How well do first-principles methods describe NH4Br (P4/nmm)?

Volume. In the lab it is 11.70 Å³/atom (diffraction). Calculations give 12.73 Å³/atom with DFT (PBE).